Crystal; Space group; Case; Method; Remark; Result; lab value
titanium dioxide-II; Pbcn; -; HSE06; -; calculated VBM–CBM gap 4.21 eV; TiO2 (Pbcn): band gap 3.18 eV (powder, nanostructure, valence-loss EELS and UV-VIS diffuse reflectance)
barium magnesium fluoride; Cmcm; -; r2SCAN; -; net magnetic moment μ 0.00 μB per atom; -
Fe2MnAl; I4/mmm; (112) surface; r2SCAN; -; work function 4.65 eV; -
W2CaO6; Pnma; -; HSE06; -; mean atomic volume 12.8 Å³ per atom; -
rooseveltite (bismuth arsenate); -; -; r2SCAN; -; compression modulus 87 GPa; -
Ir3Nd5; P4/ncc; -; r2SCAN; 4f moments left out; net magnetic moment μ 0.00 μB per atom; -
orthorhombic bismuth metasilicate; Cmc2_1; -; HSE06; -; net magnetic moment μ 0.00 μB per atom; -
MgPtO3; R-3; (0001) surface; r2SCAN; -; "depth of the valence band maximum below the vacuum level in semilocal DFT 6.15 eV; electron affinity E_ea calculated with a semilocal XC functional 3.64 eV"; -
barium tetratitanate; Pmmn; -; r2SCAN; -; "ΔG(*OH) 2.32 eV; OER overpotential 1.09 V; Gibbs free energy change for converting adsorbed OH to adsorbed O 2.30 eV; distance of the descriptor ΔG(*O) − ΔG(*OH) from 1.6 eV 0.70 eV"; -
Mg3MnNi2; Fd-3m; (311) surface; r2SCAN; -; surface energy per unit area 1.41 J m⁻²; -
AlRhPr; Pnma; -; r2SCAN; -; "calculated density 7.29 g cm⁻³; energy relative to competing phases -25 meV atom⁻¹; D(E_F) 0.61 per eV per atom"; -
ReZn3Hg8Te12; P1; -; r2SCAN+rVV10; -; compression modulus 44 GPa; -
La2Y2O; P4/mmm; -; r2SCAN+rVV10; -; A({001})/A_total from the Wulff construction 8.3 %; -
cesium metavanadate; Pbcm; -; HSE06; -; calculated VBM–CBM gap 4.71 eV; optical gap 3.37 eV (powder, indirect, Tauc plot)
NbGeAs; P4/nmm; -; r2SCAN, for its lowest face; -; "surface energy 0.98 J m⁻²; work function Φ 5.21 eV"; -
VTiO3; R3c; (11-20) face; r2SCAN+U+rVV10; -; surface energy per unit area 1.88 J m⁻²; -
rubidium pentasulfide; P2_12_12_1; -; r2SCAN+rVV10; -; "calculated density 2.83 g cm⁻³; energy relative to competing phases -17 meV atom⁻¹; cohesive energy 3.18 eV atom⁻¹"; density 2.618 g/cm³ (rhombic, 288 K)
Si3As4; P-43m; -; HSE06; -; calculated VBM–CBM gap 0.89 eV; -
Bi2CaTe4; R-3m; (0001) face; the study of adsorption in HSE06 (starting from r2SCAN+rVV10's structures); -; HSE06 adsorption energy of CO 0.00 eV; -
stannite InZn2CuS4; I-42m; -; r2SCAN; -; "m*_DOS,e 0.17 m_e; density of states effective mass of holes m_dh 2.30 m_e; minimum energy separation to the next conduction band for states near the CBM 1.50 eV; smallest principal value of the conduction-band effective mass tensor 0.17 m_e; heaviest principal electron mass 0.19 m_e; energy separation between the CBM and the opposite-spin conduction band edge 0.00 eV"; -
full-Heusler GaNbRu2; -; -; r2SCAN; -; compression modulus 252 GPa; -
bismuth orthoborate; P2_1/c; start: r²SCAN; G₀W₀@r2SCAN; -; "minimum direct G0W0 band gap (r2SCAN starting point) 5.15 eV; smallest vertical gap minus band gap by single-shot GW on r2SCAN orbitals 0.01 eV"; -
WMn16Rh15Si16; Cm; -; r2SCAN; -; "calculated density 7.58 g cm⁻³; energy relative to competing phases 31 meV atom⁻¹; cohesive energy 5.16 eV atom⁻¹; D(E_F) 0.30 per eV per atom"; -
theta-alumina; -; -; HSE06; -; calculated VBM–CBM gap 6.57 eV; band gap 7.4 eV (θ)